{"compound": "Rh2SrSiGe", "space_group": "Fmm2, orthorhombic", "system": "atomic ordering with Fmm2 symmetry", "method": "DFT-r2SCAN", "volume [Å^3/atom]": 18.5}
{"compound": "AlNi5As", "space_group": "P4/mmm, tetragonal", "method": "DFT (LDA)", "formation energy per atom [eV per atom]": -0.41}
{"compound": "GaAlNb2", "space_group": "P2/c, monoclinic", "method": "DFT (LDA)", "DOS within ~0.4 eV of E_F [states/eV per atom]": 0.370}
{"compound": "Ni3Co3W2", "space_group": "R32, rhombohedral", "system": "+2.25% (0001) biaxial strain", "method": "DFT-r2SCAN", "a [angstrom]": 6.851, "c [angstrom]": 7.033, "density [g/cm^3]": 12.56, "mean NN distance [angstrom]": 2.379, "distance from cobalt to the closest atom in its first coordination shell [angstrom]": 2.326, "largest Co–ligand distance in the first coordination shell [angstrom]": 2.569}
{"compound": "lanthanum gallate (LaGaO3)", "space_group": "Imma, orthorhombic", "method": "DFT-r2SCAN", "Hill-averaged shear modulus G_H [GPa]": 65.21, "modulus of elasticity (Hill average) [GPa]": 175.2, "VRH Poisson's ratio": 0.343, "polycrystalline P-wave velocity [km s⁻¹]": 6.150, "speed of sound (shear waves, polycrystal) [km s⁻¹]": 3.003}
{"compound": "Ru3Cr", "space_group": "Pm-3m, cubic", "system": "+1.6% uniaxial strain parallel to [001]", "method": "DFT-r2SCAN", "volume [Å^3/atom]": 13.2}
{"compound": "C6H15Cl3CuN2O", "space_group": "Pna2_1, orthorhombic", "system": "P = 1.5 GPa", "method": "rVV10", "frequency of the lowest Γ-point optical mode (negative values denote imaginary frequencies) [cm⁻¹]": 37.50}
{"compound": "ferrous metasilicate (FeSiO3)", "space_group": "Pmma, orthorhombic", "method": "rev-vdW-DF2", "remark": "doubtful: it relaxed to a cell whose proportions differ from the given one's by over 8%", "magnetic moment [μ_B/atom]": 0.80}
{"compound": "Ba3OS2", "space_group": "P-3m1, trigonal", "system": "P3m1-type order, 17% pairs of dissimilar atoms", "method": "DFT-HSE06", "formation energy per atom [eV per atom]": -2.32}
{"compound": "In3N2As", "space_group": "I-4m2, tetragonal", "method": "DFT-PBEsol", "bulk modulus K [GPa]": 97}
{"compound": "sodium yttrium oxide (NaYO2)", "space_group": "R-3m, rhombohedral", "experiment": "a = 3.405, c = 16.601 Å (powder XRD)", "method": "DFT-HSE06", "density [g/cm^3]": 4.330, "mean NN distance [angstrom]": 2.342, "a [angstrom]": 3.397, "c [angstrom]": 16.57, "average distance from the Y site to its 6 nearest neighbors [angstrom]": 2.280}
{"compound": "eta2-CuAl", "method": "DFT-r2SCAN", "DOS within ~0.2 eV of E_F [states/eV per atom]": 0.196}
{"compound": "Ni3MnS4", "space_group": "P-43m, cubic", "method": "DFT (LDA)", "DOS within ~0.2 eV of E_F [states/eV per atom]": 0.511}
{"compound": "CrTi3C4", "space_group": "R-3m, rhombohedral", "method": "DFT-PBEsol", "volume [Å^3/atom]": 9.4}
{"compound": "Re2AlGaSi2", "space_group": "P21/m", "method": "DFT-PBEsol", "calculated band gap [eV]": 0.26}
{"compound": "CuNiPTe2", "space_group": "Cmc2_1, orthorhombic", "method": "MACE-MPA-0 (machine-learned potential)", "remark": "without LO-TO splitting", "maximum zone-center phonon frequency (no LO-TO splitting) [cm⁻¹]": 278}
{"compound": "V6Nb2SiGe3", "space_group": "C2, monoclinic", "system": "constrained to the Hf2V6SiGe3 lattice", "method": "DFT-r2SCAN", "DOS within ~0.4 eV of E_F [states/eV per atom]": 0.897}
{"compound": "Cu4Al", "space_group": "P213", "system": "+2% biaxial strain in the (110) plane", "method": "EAM (force field)", "volume [Å^3/atom]": 13.3}
{"compound": "BiAg3Se4", "space_group": "Pmn2_1, orthorhombic", "method": "PET-OMat-S (machine-learned potential)", "Debye temperature derived from elastic moduli [K]": 129.8}
{"compound": "Co3Rh2", "space_group": "Fmmm, orthorhombic", "system": "P = 5 GPa", "method": "DFT-r2SCAN", "magnetic moment [μ_B/atom]": 1.44}
{"compound": "Ni7Pt3Fe2", "space_group": "C2/m, monoclinic", "method": "EAM (force field)", "remark": "without LO-TO splitting", "maximum zone-center phonon frequency (no LO-TO splitting) [cm⁻¹]": 284}
{"compound": "ilmenite-type magnesium titanate", "system": "-1.5% uniaxial strain parallel to [0001]", "experiment": "unstrained MgTiO3 (R-3): volume 10.25 Å³/atom (diffraction)", "method": "DFT-HSE06", "volume [Å^3/atom]": 10.1}
{"compound": "Si5H10N2Te2", "space_group": "C2/c, monoclinic", "system": "P = 6 GPa", "method": "TPSSh", "calculated min. direct gap [eV]": 2.583}
{"compound": "UAsTe", "space_group": "P4/nmm, tetragonal", "system": "+1.5% (001) biaxial strain", "experiment": "unstrained UAsTe (UGeTe type, I4/mmm): band gap 0 eV (metallic, no gap)", "method": "DFT-HSE06", "calculated band gap [eV]": 0.00}
{"compound": "Pb2TaO4", "space_group": "I4/mmm", "method": "DFT-PBEsol", "remark": "doubtful: the cell is unstable against strain in DFT", "C11 [GPa]": 286.9, "C12 [GPa]": 84.29, "C13 [GPa]": 89.90, "C33 [GPa]": 180.3, "C44 [GPa]": -87.86}
{"compound": "FeB2", "space_group": "P6/mmm", "method": "SevenNet-0 (machine-learned potential)", "C44 [GPa]": 27.05, "VRH Poisson's ratio": 0.474, "polycrystalline P-wave velocity [km s⁻¹]": 6.636, "speed of sound (shear waves, polycrystal) [km s⁻¹]": 1.478, "Debye temperature derived from elastic moduli [K]": 260.6}
{"compound": "In2GaSe2S", "space_group": "P3m1", "method": "rev-vdW-DF2", "harmonic average of the effective mass of holes over crystal directions [m0]": 0.124, "Hill-averaged shear modulus G_H [GPa]": 16.07, "modulus of elasticity (Hill average) [GPa]": 40.49, "C11 [GPa]": 72.98, "C12 [GPa]": 22.10}
{"compound": "Al3WTi2Sc2", "space_group": "I-4m2, tetragonal", "method": "DFT-r2SCAN", "density [g/cm^3]": 5.384, "mean NN distance [angstrom]": 2.795, "a [angstrom]": 4.615, "c [angstrom]": 13.05, "average distance from the W site to its 8 nearest neighbors [angstrom]": 2.800}
{"compound": "Sn2AgNiU2", "space_group": "P-6m2, hexagonal", "method": "r2SCAN+SOC", "calculated band gap [eV]": 0.00}
{"compound": "Sc6GeTe3Se2", "space_group": "C2/m, monoclinic", "system": "constrained to the Y6GeTe3Se2 lattice", "method": "DFT-r2SCAN", "DOS within ~0.4 eV of E_F [states/eV per atom]": 0.634, "Hill-averaged shear modulus G_H [GPa]": 27.27, "modulus of elasticity (Hill average) [GPa]": 64.07, "VRH Poisson's ratio": 0.175, "polycrystalline P-wave velocity [km s⁻¹]": 3.908, "speed of sound (shear waves, polycrystal) [km s⁻¹]": 2.453}
{"compound": "Sn7In2", "space_group": "P-31m, trigonal", "system": "-0.5% (0001) biaxial strain", "method": "DFT-r2SCAN", "a [angstrom]": 5.762, "c [angstrom]": 8.476, "density [g/cm^3]": 7.227, "mean NN distance [angstrom]": 3.318, "distance from indium to the closest atom in its first coordination shell [angstrom]": 3.327, "largest In–ligand distance in the first coordination shell [angstrom]": 3.452}
{"compound": "InCo2Mn", "space_group": "Fm-3m, cubic", "method": "DFT-PBEsol", "volume [Å^3/atom]": 12.8}